Calculated properties

Calculations on CaBe2Ge2-type LaIr2Si2 with DFT-r2SCAN yield a bulk modulus K of 176 GPa.
With DFT-r2SCAN, we obtain for YZr4N6 in Cmcm a bulk modulus K of 217 GPa.
Calculations on a Nb5V2(110) slab in I4/mmm, #139 with DFT-r2SCAN yield a work function φ of 4.5 eV.
With evGW0 from r2SCAN, we obtain for orthorhombic beryllium silicon nitride in Pna2_1, #33 a minimum direct band gap (evGW0) of 7.77 eV.
With r2SCAN+rVV10, we obtain for Ag3GeS4 in I-42m a density of 4.95 g/cm3, a formation energy with respect to competing phases of 43 meV per atom, a cohesive energy of the solid of 3.44 eV per atom and a DOS at EF of 0.92 per eV per atom.
With DFT-r2SCAN, we obtain for Zn2Sn2SbP3 in C2, #5 a bulk modulus K of 65 GPa.
With r2SCAN+rVV10, we obtain for Zr5Ge2Te2 in Cmce, #64 an elongation ratio of the Wulff shape of 1.02, a flatness of the Wulff construction of 2.055, a percentage of total facet area from the dominant form in the equilibrium morphology of 48 %, a ⟨γ⟩_Wulff of 1.13 J/m^2, an energy of formation for a particle 5 nanometres in size of -0.747 eV per atom and a sphericity of the Wulff shape of 0.85.
Calculations on Ba5Bi2O2 in P4/mmm with DFT-r2SCAN yield a magnetic moment per atom of 0.0 μB/atom.
With DFT-HSE06, we obtain for Pb2GeTeSe2 in P3m1, #156 a theoretical direct gap Eg^dir of 0.89 eV and a theoretical Eg^SOC of 0.49 eV.
Calculations on TlFeO3 in Pnma with DFT-HSE06 yield a theoretical energy band gap of 1.6 eV.
With QSGW, we obtain for CaZnO2 in Pnma, #62 a theoretical energy band gap of 5.6 eV.
With DFT-r2SCAN, we obtain for Co_i in Pd5Al2Si in Pbam, #55 (remark: for that concentration alone, with the framework broken) an E_bind (single Co interstitial) of -2.36 eV.
Calculations on V6NiGe in Pm-3, #200 with DFT-r2SCAN yield an atomic volume of 13 Å³/atom.
With HSEsol, we obtain for tetraindium tritelluride in Pnnm, #58 a theoretical direct gap Eg^dir of 0.52 eV, a theoretical Eg^SOC of 0.47 eV, a density of 6.38 g/cm3 and a formation energy with respect to competing phases of 11 meV per atom. In experiments on it, the band gap is 0.48 eV (In4Se3 type, orthorhombic, direct) and the band gap is 0.48 eV.
Calculations on CuI3 in P2/c with DFT-HSE06 yield a theoretical direct gap Eg^dir of 1.12 eV.
With r2SCAN+rVV10, we obtain for the (2-1-12) surface of Co2SbO6 in P-31m a work function φ of 6.0 eV.
Calculations on a BaRhBi(010) slab in C2/m, #12 (slab: large) with BEEF-vdW, on RPBE's structures yield a BEEF-vdW carbon adsorption energy E_ads of 2.08 eV.
Calculations on a Li4Pd3Ga(110) slab in Im-3m, #229 with DFT-r2SCAN yield a γ_surf of 0.9 J/m^2.
With DFT-r2SCAN, we obtain for CaCu4Ga2 in P4_2/mnm, #136 an atomic volume of 15 Å³/atom.
With r2SCAN+U, we obtain for Ba16Mn7SnO32 in C2/m, #12 a modulus of elasticity in shear of 55 GPa and an E of 141 GPa.
With G0W0 with spin-orbit coupling, we obtain for ordered Hg0.5Zn0.5Se in P-4m2, #115 a theoretical energy band gap of 0.8 eV.
With r2SCAN+rVV10, we obtain for SrCaTbBiO6 in P2_1, #4 a ΔEf of -2.7 eV per atom.
Calculations on the (113) surface of WMoB in Fmmm with DFT-r2SCAN yield a γ_surf of 3.2 J/m^2.
Calculations on Pb2Pa2O7 in Fd-3m, #227 with DFT-r2SCAN yield a ΔEf of -2.9 eV per atom.
Calculations on magnesium metastannate in Cmcm, #63 with DFT-HSE06 yield a theoretical energy band gap of 3.8 eV. In the lab, MgSnO3 (phase not stated) shows an optical gap of 3.38 eV (film, direct allowed, spray-deposited from 1:1 Mg:Sn solution, annealed at 500 C, Tauc plot).
With DFT-r2SCAN, we obtain for neutral V_O in thortveitite-type cadmium diarsenate (O-rich) an E_f of 2.3 eV.
With DFT-r2SCAN, we obtain for cubic lead scandium tantalum oxide in Fm-3m, #225 a density of 9.09 g/cm3, a formation energy with respect to competing phases of 37 meV per atom and a cohesive energy of the solid of 6.04 eV per atom.
With DFT-r2SCAN, we obtain for samarium stannate in P2_1/c, #14 (remark: 4f moments left out) a magnetic moment per atom of 0.0 μB/atom.
Calculations on ThAl4C4 in P-3m1, #164 with DFT-r2SCAN yield a ΔEf of -0.2 eV per atom.
With r2SCAN+rVV10, we obtain for La3Ni2Cu3 in Cmcm, #63 an elongation ratio of the Wulff shape of 1.07, a flatness of the Wulff construction of 1.062, a percentage of total facet area from the dominant form in the equilibrium morphology of 18 %, a ⟨γ⟩_Wulff of 1.20 J/m^2, an energy of formation for a particle 5 nanometres in size of -0.003 eV per atom and a sphericity of the Wulff shape of 0.94.
With r2SCAN+rVV10, we obtain for a Ba2BN2Br(0001) slab in R-3m, #166 a γ_surf of 0.6 J/m^2.
With RPBE, we obtain for a Ca3InO(100) slab in Pm-3m, #221 (remark: on the Ca2O side of (100), nearest to Ca) a RPBE energy barrier for H2O dissociation from the molecularly adsorbed state of 0.20 eV and an ETS for H2O dissociation in RPBE of -0.22 eV.